{"compound": "Ir₂GeSi₂", "space_group": "I4/mmm", "method": "MACE-MPA-0 (machine-learned potential)", "lowest zone-centre optic mode frequency (negative when imaginary) [cm-1]": -121.0}
{"compound": "low cristobalite (silicon(IV) oxide)", "method": "r2SCAN meta-GGA", "lowest zone-centre optic mode frequency (negative when imaginary) [cm-1]": 50.97, "mean electronic dielectric constant ε∞": 2.200, "polarization-averaged long-wavelength refractive index": 1.483, "Δn (ne − no)": -0.004, "observed": "electronic permittivity 2.21 (in the basal plane), refractive index 1.487 (low-cristobalite, at 589 nm, 298 K, synthetic, mean index, white light, immersion), size of the birefringence 0.003 (α-cristobalite, single crystal, average value for the natural mineral)"}
{"compound": "Al₃PAs₂", "space_group": "P3m1", "system": "+0.5% biaxial strain in the (0001) plane", "method": "DFT (PBEsol)", "lowest zone-centre optic mode frequency (negative when imaginary) [cm-1]": 65.55, "mean electronic dielectric constant ε∞": 9.139}
{"compound": "Cd₂AsCl", "space_group": "P3m1", "system": "-3.6% biaxial strain in the (0001) plane", "method": "DFT (PBE)", "lowest zone-centre optic mode frequency (negative when imaginary) [cm-1]": 25.28}
{"compound": "TiNbSi2", "space_group": "Immm", "method": "DFT (PBEsol)", "lowest zone-centre optic mode frequency (negative when imaginary) [cm-1]": 71.45}
{"compound": "hcp metallic silver", "space_group": "P6₃/mmc", "method": "GFN1-xTB (tight binding)", "lowest zone-centre optic mode frequency (negative when imaginary) [cm-1]": 64.15}
{"compound": "TaNbRu₆", "space_group": "P4/mmm", "method": "PET-OMat-S (machine-learned potential)", "lowest zone-centre optic mode frequency (negative when imaginary) [cm-1]": 100.9}
{"compound": "W₃MoSe₆Te₂", "space_group": "Pmm2", "method": "PET-OMat-S+D3(BJ) (machine-learned potential)", "lowest zone-centre optic mode frequency (negative when imaginary) [cm-1]": 21.93}
{"compound": "Ba2LaSbO6", "space_group": "R-3", "system": "+2% biaxial strain in the (0001) plane, other dimensions held", "method": "PET-OMat-S (machine-learned potential)", "lowest zone-centre optic mode frequency (negative when imaginary) [cm-1]": 53.90}
{"compound": "CdHgS₂", "space_group": "P3m1", "system": "-0.75% biaxial strain in the (0001) plane", "method": "DFT (PBEsol)", "lowest zone-centre optic mode frequency (negative when imaginary) [cm-1]": 31.74}
{"compound": "HfSeTe", "system": "free-standing 2D crystal", "method": "PET-OMat-S (machine-learned potential)", "lowest zone-centre optic mode frequency (negative when imaginary) [cm-1]": 68.48}
{"compound": "beta-trisilicon tetranitride", "space_group": "P6₃/m", "system": "at 10 GPa", "method": "r2SCAN meta-GGA", "lowest zone-centre optic mode frequency (negative when imaginary) [cm-1]": 177.9}